formula	space group	theory	mean atomic volume [Å3/atom]	measured
PbZrO4	P21212	r2SCANh	12.7	-
Hf5ZrN5	C2/m	r²SCAN	12.7	-
YVO3	Pnma	HSE06	11.2	volume 11.14 Å³/atom (diffraction)
BaNi2Ga5	Immm	r²SCAN	18.2	-
Ba2Mg3H10	C2/m	r²SCAN	12.7	-
BaCdOSe	P63mc	r²SCAN	25.5	-
titanyl sulfate	C2/c	r²SCAN	12.0	TiO(SO4) (Pnma): volume 12.95 Å³/atom (298 K, diffraction)
Ce3Al	P63/mmc	r²SCAN	26.4	volume 29.27 Å³/atom (diffraction)
DyNiAl	P-62m	r²SCAN	17.8	-
Mn2FeSi	F-43m	r²SCAN	11.3	-
SrSiN2	P21/c	r2SCAN+rVV10	13.6	volume 13.81 Å³/atom (diffraction)
Ba2CrO4	P21/c	r²SCAN	17.0	Ba2CrO4 (Pna21): volume 16.76 Å³/atom (diffraction)
Be2SiC2	P-4m2	r²SCAN	8.1	-
MoMn2P12	C2/c	HSE06	14.2	-
CaVTeO6	P-31c	r2SCAN+U	12.7	-
Cd2ZnSe3	Imm2	r2SCAN+rVV10	26.2	-
CuZn2AlS4	I-42m	r²SCAN	19.0	-
chromium tetraboride	Pnnm	r²SCAN	7.3	CrB4 (Immm): volume 7.48 Å³/atom (293 K, diffraction)
RbLiO	Pnma	HSE06	17.1	volume 17.11 Å³/atom (diffraction)
MgTi4Co5	R-3m	r²SCAN	13.3	-
Sc2Co5AlB2	P4/mbm	r²SCAN	11.1	-
CaAg2Te2	P-3m1	r²SCAN	27.6	-
BaEr2CoO5	Immm	r2SCAN+U	13.5	volume 13.67 Å³/atom (diffraction)
lithium orthoantimonate	P2/c	r²SCAN	9.4	volume 9.49 Å³/atom (293 K, diffraction)
ErMoB4	Pbam	r²SCAN	10.4	-
Ga2SbP	I-42d	r²SCAN	24.1	-
RbIrS2	R-3m	r²SCAN	21.1	-
MgSeO4	Pnma	r²SCAN	12.4	-
CsSnSbTe3	P21/m	r2SCAN+rVV10	39.8	-
telluronevskite (Bi3TeSe2)	-	rev-vdW-DF2	31.6	-
Mn2Pd9Bi	P4/mmm	r²SCAN	15.6	-
YSb3Se6	P21/m	r2SCAN+rVV10	27.7	-